DFT results

Q: What does PBEsol give for beta-Ga2O3 in C2/m (+1.5% biaxial strain in the (001) plane)?
A: The volume is 11 Å³/atom.
When unstrained Ga2O3 (C2/m) is measured, the volume is 10.44 Å³/atom (273 K, diffraction).

Q: What does r2SCAN give for orthorhombic ordered Hf1.5Zr0.5N in Amm2, no. 38 (external pressure of 15 GPa)?
A: The volume is 15 Å³/atom.

Q: What does MACE-MPA-0 (machine-learned potential) give for hexagonal AlTi6SiC4 in P-6m2, no. 187 (biaxial ε_∥ = -0.75%, (0001) plane)?
A: The volume is 12 Å³/atom.

Task: estimate the PET-OMat-S (machine-learned potential) result for triclinic SnSiGeO6 in P1, no. 1 (biaxial ε_∥ = -4.5%, (001) plane).
Answer: volume 14 Å³/atom

Task: estimate the PBE+D3(BJ) result for trigonal GeSSe in P3m1, no. 156 (biaxial ε_∥ = -0.8%, (0001) plane).
Answer: volume 20 Å³/atom

Q: What does PBE give for Ni2Ge in Pnma?
A: The volume is 12 Å³/atom.

Q: What does PBE give for cubic silver(I) sulfide in Pn-3m, no. 224?
A: The volume is 27 Å³/atom.
Experiment gives Ag2S (P21/c) a volume of 17.97 Å³/atom (diffraction).

Task: estimate the LDA result for trigonal LN (biaxial ε_∥ = -1.5%, (0001) plane).
Answer: volume 10 Å³/atom
In the lab, unstrained LiNbO3 (R3c) shows a volume of 10.62 Å³/atom (293 K, diffraction).

Q: What does r2SCAN give for orthorhombic W3NbC2N2 in Pmm2, no. 25 (biaxial ε_∥ = +2%, (001) plane)?
A: The volume is 11 Å³/atom.

Task: estimate the PBEsol result for orthorhombic GaCrF5 in Immm, no. 71 (biaxial ε_∥ = +1.5%, (010) plane).
Answer: volume 13 Å³/atom

Task: estimate the rev-vdW-DF2 result for trigonal ordered MoSe0.5Te1.5 in P3m1, no. 156.
Answer: volume 24 Å³/atom

Q: What does PBEsol+D3(BJ) give for rutile GeO2 in P42/mnm (+1.5% biaxial strain in the (001) plane)?
A: The volume is 10 Å³/atom.
Experiment gives unstrained GeO2 (P42/mnm) a volume of 9.22 Å³/atom (diffraction).

Task: estimate the r2SCAN+rVV10 result for tetragonal BiTiLa2O6 in P4/mmm, no. 123 (external pressure of 5 GPa).
Answer: volume 14 Å³/atom

Q: What does PET-MAD-S 1.6 (machine-learned potential) give for monoclinic PdPtSi2 in Cc, no. 9?
A: The volume is 15 Å³/atom.

Task: estimate the PBE result for BaSrMg4Bi4 in P-3m1.
Answer: volume 34 Å³/atom

Task: estimate the r2SCAN result for monoclinic NiCo3Si8 in C2/m, no. 12.
Answer: volume 13 Å³/atom